Formula, Symmetry, Case, Theory, Remark, Result, measured
ordered Hg0.5Mg0.5Se, P3m1, -, DFT-PBEsol, doubtful: the gap is so narrow that the bands may be inverted, electron band mass 0.04 m_e, -
Li2Pd, P6/mmm, -, WC, -, calculated electronic band gap 0.00 eV, -
CuSnO2, P4mm, -, DFT (LDA), -, bulk elastic modulus 47 GPa, -
CaPbP, P-6m2, -, DFT-PBE, -, E_f -0.33 eV/atom, -
Ga3Al3AsP5, P1, -, PET-OMat-S (machine-learned potential), -, volume 21.3 Å^3/atom, -
ordered Ge0.375Si0.625, Cmm2, at 6 GPa, GFN1-xTB (tight binding), -, lowest optical-branch frequency at the BZ center (negative for an imaginary mode) 49.87 cm-1, -
ZrTi2N3, P-3m1, -3% biaxial strain in the (0001) plane, PET-MAD-S 1.6 (machine-learned potential), -, E(ε) − E(0) 23.17 meV atom⁻¹; mean in-plane stress σ_∥ (positive = tensile) -12.48 GPa, -
CuIn2SnO6, P-6m2, -0.5% biaxial strain in the (0001) plane, DFT-r2SCAN, -, volume 12.5 Å^3/atom, -
Fe2CoCu, I4/mmm, -, DFT-PBEsol, -, net spin moment 1.66 μ_B/atom, -
α-Ti3AlC2, -, +1.5% uniaxial strain along [0001], DFT-PBE, -, calculated electronic band gap 0.00 eV, "unstrained Ti3AlC2 (MAX phase, P63/mmc): band gap 0 eV (a metal, no gap)"
Li6MgCl8, Fm-3m, -, DFT (LDA), -, E_f -2.04 eV/atom, -
InGaAlP3, Cm, -0.5% uniaxial strain along [010], PBE+D3(BJ), -, calculated electronic band gap 1.58 eV, -
Sr2MnCoO6, Fm-3m, -0.8% uniaxial strain along [110], SevenNet-l3i5 (machine-learned potential), -, E(ε) − E(0) -7.131 meV atom⁻¹; uniaxial tensile stress (negative in compression) 2.555 GPa, -
TiCoCu2, P4mm, at 1.5 GPa, DFT-PBEsol, -, density of states at the Fermi level 0.468 states/eV per atom, -
AuTlSe2, I-4m2, -, optB88-vdW, -, volume 26.8 Å^3/atom, -
NbW3S8, Pmm2, -, GFN1-xTB (tight binding), -, D(E) averaged from about 0.4 eV below to about 0.4 eV above E_F 0.309 states/eV per atom, -
ZrTa2TiSi4, Pmmm, at 4.5 GPa, revPBE, -, D(E) averaged from about 0.2 eV below to about 0.2 eV above E_F 0.468 states/eV per atom, -
In2AlGaN4, Cm, -, PET-OMat-S (machine-learned potential), -, volume 13.5 Å^3/atom, -
Co5PdNi, Cm, -1% biaxial strain in the (001) plane, EAM (force field), -, E(ε) − E(0) 1.298 meV atom⁻¹; mean in-plane stress σ_∥ (positive = tensile) -1.805 GPa, -
SiO2, P6222, -, PBE+D3(BJ), -, lowest optical-branch frequency at the BZ center (negative for an imaginary mode) -81.07 cm-1, -
MoSi2-type Au2Al, -, -3% uniaxial strain along [001], DFT-r2SCAN, without LO-TO splitting, ω_max(Γ) 192 cm-1, -
ordered CsBr0.5Cl0.5, P4/mmm, -, DFT-PBEsol, -, calculated electronic band gap 4.70 eV, -
ordered Sc0.5In0.5N, R-3m, "+2% biaxial strain in the (10-10) plane, other dimensions held", DFT-PBE, without LO-TO splitting, ω_max(Γ) 534 cm-1, -
cubic double perovskite Sr2NiWO6, -, -, DFT-r2SCAN, -, calculated electronic band gap 2.53 eV, "Sr2NiWO6 (I4/m): optical gap 3.17 eV (from a Tauc plot for direct transitions, at room temperature, by diffuse reflectance, on a powder)"
delta-WN, P-6m2, +1% biaxial strain in the (0001) plane, DFT (LDA), -, mean magnitude of the group velocity on the Fermi surface 7.197 10⁵ m/s; E(ε) − E(0) 4.297 meV atom⁻¹; mean in-plane stress σ_∥ (positive = tensile) 6.806 GPa, -
TiPdGe, P4/nmm, on the lattice of MoPdGe, DFT-r2SCAN, -, D(E) averaged from about 0.2 eV below to about 0.2 eV above E_F 0.744 states/eV per atom, -
IrCuAl6, P-6m2, -, MACE-MPA-0 (machine-learned potential), -, E_f -0.30 eV/atom, -
Ga2B2AsPSb2, Pm, -, DFT-PBE, -, volume 20.4 Å^3/atom, -
inverse perovskite LiBaF3, -, -, DFT-PBEsol, -, unit cell dimension a 3.970 Å; mass density 5.342 g/cc; average nearest-neighbour interatomic distance 2.149 Å, "a = 3.995 Å (perovskite), density 5.2 g/cm³"
NiY2SnS6, P-6m2, -, PET-OMat-S (machine-learned potential), -, E_f -1.06 eV/atom, -
CoNi3B2, C2, "-3.6% biaxial strain in the (100) plane, other dimensions held", DFT-PBE, doubtful, E(ε) − E(0) 46.58 meV atom⁻¹, -
2H-WS2, -, -2.25% uniaxial strain along [11-20], DFT (LDA), -, lowest optical-branch frequency at the BZ center (negative for an imaginary mode) 28.84 cm-1, -